{"formula": "In₂Li₂SiSe₆", "sg": "Cc", "xc": "PBE0", "mean atomic volume [Å³ per atom]": 26, "experiment": "volume 25.07 Å³/atom (296 K, diffraction)"}
{"formula": "MoSi2-type Al₂Os", "xc": "MS2", "mean atomic volume [Å³ per atom]": 14}
{"formula": "EuIr2Si2", "sg": "I4/mmm", "xc": "vdW-DF2", "mean atomic volume [Å³ per atom]": 19, "experiment": "volume 16.78 Å³/atom (diffraction)"}
{"formula": "α-CaB₄O₇", "xc": "DFT-LDA", "mean atomic volume [Å³ per atom]": 9}